Calculated properties

According to HSE06 hybrid DFT, Lu<sub>4</sub>SrBa<sub>2</sub>O<sub>9</sub> (space group R32, #155) (at a pressure of 20 GPa) has a theoretical band gap of 4.96 eV.

At the r2SCAN meta-GGA level, Fe7Si2O12 (space group C2/c) shows a density of states within about 0.4 eV of the Fermi level of 0.290 states/eV per atom and a largest spin moment on one atom of 3.816 μB.

According to vdW-DF3-opt1, Au5NiP (space group P4/mmm) has a volume of 16.7 Å³/atom.

At the GGA-PBEsol level, PtCoCa<sub>2</sub>N (space group P4/mmm, #123) shows a theoretical band gap of 0.00 eV.

At the r2SCAN meta-GGA level, MnIr<sub>5</sub>Nb<sub>2</sub> (space group Amm2, #38) shows a formation energy of -0.61 eV/atom.

According to HSE06 hybrid DFT, ordered Sn<sub>1.25</sub>Si<sub>0.75</sub>Pb (space group P3m1, #156) (at a pressure of 1 GPa) has a density of states within about 0.4 eV of the Fermi level of 0.126 states/eV per atom.

According to r2SCAN meta-GGA, BAl<sub>2</sub>N<sub>2</sub>As (space group P3m1, #156) has a hole mass (harmonic mean over directions) of 0.313 m_e and a median energy of the optical transitions of 7.183 eV.

According to r2SCAN+rVV10, SnSi<sub>4</sub>O<sub>9</sub> (space group C2, #5) has a formation energy of -2.73 eV/atom.

According to r2SCAN meta-GGA, antifluorite Mg<sub>2</sub>C (under biaxial strain of -2.25% in the (001) plane) has a mean electron effective mass of 0.27 m_e.

According to HSE06 hybrid DFT, ordered MgTe<sub>0.2</sub>Se<sub>0.8</sub> (space group Immm, #71) (under biaxial strain of +1% in the (100) plane) has a theoretical band gap of 1.51 eV.

According to r2SCAN meta-GGA, In<sub>4</sub>PdSc<sub>5</sub> (space group P4/mmm, #123) has a density of 6.098 g/cm³, a mean distance to the nearest neighbour of 3.033 Å, a lattice constant a of 3.275 Å, a lattice constant c of 20.07 Å and a mean distance from the In site to its 12 nearest neighbours of 3.177 Å.

According to r2SCAN meta-GGA, SnCoIn<sub>2</sub> (space group P6<sub>3</sub>/mmc, #194) (remark: doubtful) has a formation energy of 0.23 eV/atom.

At the MACE-MPA-0 (machine-learned potential) level, ZnFe<sub>2</sub>Co (space group P4mm, #99) shows an elastic constant C44 of 110.7 GPa, a Poisson's ratio (Hill average) of 0.311, a longitudinal speed of sound in a polycrystal of 5.523 km/s, a transverse speed of sound in a polycrystal of 2.893 km/s and an elastic Debye temperature of 419.4 K.

According to MACE-MPA-0 (machine-learned potential), Nb3Al (space group P4/mmm) has a bulk modulus of 160 GPa. In experiments on Nb3Al (Pm-3n), the bulk modulus is 177 GPa (powder).

According to GGA-PBEsol, ScNaCs<sub>2</sub>Cl<sub>6</sub> double perovskite (under biaxial strain of +1% in the (001) plane) (remark: doubtful: the result may have an error that comes from the set-up or the analysis) has a mean electron effective mass of 2.76 m_e.

According to optB88-vdW, AlGaCu<sub>2</sub>O<sub>4</sub> (space group P-3m1, #164) (under biaxial strain of +1.6% in the (0001) plane, other dimensions fixed) has an energy relative to the unstrained cell of 5.135 meV/atom and a mean in-plane stress, positive in tension of 5.083 GPa.

According to MACE-MPA-0 (machine-learned potential), In<sub>5</sub>RhLu (space group P4/mmm, #123) has a bulk modulus of 71 GPa.

At the r2SCAN meta-GGA level, PdSrPO<sub>6</sub> (space group P312, #149) shows a formation energy of -1.75 eV/atom.

According to r2SCAN meta-GGA, GeSi<sub>3</sub>C<sub>3</sub>Sn (space group P3m1, #156) (under uniaxial strain of -2% in the [0001] direction) has a lattice constant a of 3.392 Å, a lattice constant c of 22.31 Å, a density of 4.655 g/cm³, a mean distance to the nearest neighbour of 1.980 Å, a shortest distance from Sn to its first shell of neighbours of 2.110 Å and a longest distance from Sn to its first shell of neighbours of 2.187 Å.

At the PET-OMat-S (machine-learned potential) level, NiB4 (space group R-3m) (-0.8% biaxial strain in the (0001) plane) shows an energy relative to the unstrained cell of 1.178 meV/atom and a mean in-plane stress, positive in tension of -3.224 GPa.

At the GGA-PBEsol level, Sn<sub>3</sub>Zn<sub>4</sub>SiP<sub>8</sub> (space group C2, #5) (under biaxial strain of -1.2% in the (001) plane) shows a hole mass (harmonic mean over directions) of 0.224 m_e, an energy relative to the unstrained cell of 3.237 meV/atom and a mean in-plane stress, positive in tension of -1.961 GPa.

According to PET-MAD-S 1.6 (machine-learned potential), Ir<sub>2</sub>MoMg (space group P4/mmm, #123) has a volume of 14.8 Å³/atom.

According to HSE06 hybrid DFT, Co<sub>2</sub>W<sub>2</sub>NbTa<sub>3</sub> (space group Pmm2, #25) (remark: doubtful: a missing or small moment may come from starting with too little spin, or none) has a volume of 15.5 Å³/atom.

At the r2SCAN meta-GGA level, SrSnO3 (space group Imma) (-1% biaxial strain in the (100) plane) (remark: doubtful) shows a hole mass (harmonic mean over directions) of 1.652 m_e.